Calculated properties

HSE06 run on CoSrO6Br (space group P312) finished: ΔEf = -0.88 eV atom⁻¹
LDA run on intermetallic BaTiIrGa (space group F-43m) finished: ΔEf = 0.06 eV atom⁻¹
PBEsol+D3(BJ) run on ordered Ga0.25Al0.75As0.25Sb0.75 (space group Amm2) finished: ΔEf = -0.08 eV atom⁻¹
WC run on potassium lanthanum oxide KLaO2 (space group R3m) (remark: doubtful: it includes the strain energy of another functional's geometry) finished: ΔEf = -2.63 eV atom⁻¹
SevenNet-l3i5+D3(BJ) (machine-learned potential) run on Rh2SbAsSe2 (space group P21) finished: ΔEf = -0.61 eV atom⁻¹
r²SCAN run on Ta2WTi (space group Fm-3m) finished: ΔEf = -0.01 eV atom⁻¹
optB86b-vdW run on lanthanum iridium gallium antimonide La2IrGaSb (space group P4/mmm) (remark: doubtful: it includes the strain energy of another functional's geometry) finished: ΔEf = -0.79 eV atom⁻¹
PBEsol run on intermetallic VCo3Zn2 (space group P4/mmm) finished: ΔEf = -0.13 eV atom⁻¹
HSE06 run on lithium calcium bismuth oxide LiCa2BiO (space group P4/mmm) finished: ΔEf = -1.71 eV atom⁻¹
PBEsol run on yttrium vanadium oxide YVO4 (space group P2/c) (remark: doubtful: it relaxed to a cell whose proportions differ from the given one's by over 8%) finished: ΔEf = -3.05 eV atom⁻¹
PET-OMAD-S (machine-learned potential) run on Ga4InAs3NSb (space group Cm) finished: ΔEf = -0.18 eV atom⁻¹
HSE06 run on AlIn4NSb4 (space group R3m) finished: ΔEf = 0.07 eV atom⁻¹
PBEsol run on Cu2MgGeTe3Se (space group Cm) finished: ΔEf = -0.28 eV atom⁻¹
HSE06 run on beta-Li3N (space group P63/mmc) finished: ΔEf = -0.40 eV atom⁻¹ [lab value: Li3N (P6/mmm): formation enthalpy = -164.4 kJ/mol, or -0.426 eV/atom (298 K)]
PBEsol run on TiVGeSi3 (space group C2) finished: ΔEf = -0.54 eV atom⁻¹
r2SCAN+rVV10 run on ordered Hf0.5Ti0.5N (space group I41/amd) finished: ΔEf = -1.98 eV atom⁻¹
SevenNet-l3i5 (machine-learned potential) run on lanthanum zirconium bismuth oxide LaZrBiO6 (space group P312) finished: ΔEf = -2.39 eV atom⁻¹
r²SCAN run on ordered AlTa0.5Nb0.5O4 (space group Imm2) finished: ΔEf = -3.10 eV atom⁻¹
r²SCAN run on α-quartz SiO2 (space group P3221) finished: ΔEf = -3.06 eV atom⁻¹ [lab value: formation enthalpy = -910.9 kJ/mol, or -3.147 eV/atom (298 K, Kubaschewski thermochemical tables)]
r²SCAN run on intermetallic LaCoZnGa2 (space group I-4m2) finished: ΔEf = -0.46 eV atom⁻¹
HSE06 run on iron cobalt silicide FeCoSi4 (space group I422) finished: ΔEf = 0.01 eV atom⁻¹
PET-MAD-S 1.6+D3(BJ) (machine-learned potential) run on TiRb2Cl2Br4 (space group C2/m) finished: ΔEf = -1.98 eV atom⁻¹
RPA@r2SCAN run on strontium copper oxide Sr2CuO4 (space group I4/mmm) finished: ΔEf = -1.97 eV atom⁻¹
r2SCAN+SOC run on La5YAu4Ga2 (space group I4mm) finished: ΔEf = -0.79 eV atom⁻¹